Simulation summary

At the PBEsol level, Sn2SSe (R-3m) shows an elastic constant C44 of 50.88 GPa, a Poisson's ratio (Hill average) of 0.272, a longitudinal speed of sound in a polycrystal of 4.137 km/s, a transverse speed of sound in a polycrystal of 2.314 km/s and an elastic Debye temperature of 262.4 K.
At the LDA level, PtAg2Au3 (P4mm) (lattice parameters set to PtAg2Cu3 values) shows a density of states at the Fermi level of 0.250 states/eV per atom.
At the r2SCAN level, SnGeSi2O8 (C2) (-2% (010) biaxial strain) shows a longest distance from Si to its first shell of neighbours of 1.627 Å and a strain normal to the (010) plane of 0.905 %.
At the PET-OMat-S+D3(BJ) (machine-learned potential) level, TiSnS3Se (P3m1) (-1.5% biaxial strain in the (0001) plane) shows a volume of 20.8 Å³ per atom.
At the PBE+D3(BJ) level, NbW3S3Se5 (Cm) (under uniaxial strain of -1% in the [001] direction) shows a calculated band gap of 0.00 eV.
According to vdW-DF, VAsCl (Amm2) (-1.5% (100) biaxial strain) has a density of states within about 0.4 eV of the Fermi level of 0.626 states/eV per atom and a spin polarisation near the Fermi level of 7.90 %.
At the r2SCAN level, ZrTiSi4 (C2/m) (+1% biaxial strain in the (010) plane) shows a volume of 15.7 Å³ per atom.
At the PBEsol level, CeLaZn4 (Imm2) (+1.5% (001) biaxial strain) (remark: doubtful) shows a density of states within about 0.2 eV of the Fermi level of 1.547 states/eV per atom and a spin polarisation near the Fermi level of 36.30 %.
According to PBEsol, a nanosheet of NiSb2Te4 (+1% in-plane biaxial strain) has a density of states within about 0.2 eV of the Fermi level of 0.833 states/eV per atom.
According to LDA, rocksalt hafnium nitride (pressure: 1.5 GPa) has a density of states within about 0.2 eV of the Fermi level of 0.290 states/eV per atom, a mean Fermi velocity of 11.35 10⁵ m/s, a Drude plasma energy (mean over directions) of 9.538 eV and a resistivity times mean free path, ρλ (mean over directions) of 6.374 10⁻¹⁶ Ω m². As measured, HfN (Fm-3m) has a plasma energy of 8.09 eV (film, 295 K, Drude-Lorentz fit to published optical spectra).
At the MACE-MPA-0 (machine-learned potential) level, CdMg2Sb2 (P-3m1) shows a lowest optical phonon at the zone centre (negative if imaginary) of 50.65 cm⁻¹.
According to PET-OMat-S (machine-learned potential), diindium pentatelluride (In2Te5) (I4/m) has a bulk modulus of 15 GPa.
According to PBEsol, SnTiSi2O8 (I-4m2) has a mean electron mass of 2.24 electron masses.
According to r2SCAN, InBiO2 (P4mm) has a calculated smallest direct gap of 0.249 eV.
According to PET-OMAD-S (machine-learned potential), layered perovskite Sr2MoO4 (pressure: 2 GPa) has a volume of 13.6 Å³ per atom.
At the PBE level, Ti3Nb2N5 (R-3m) shows a density of states within about 0.2 eV of the Fermi level of 0.435 states/eV per atom.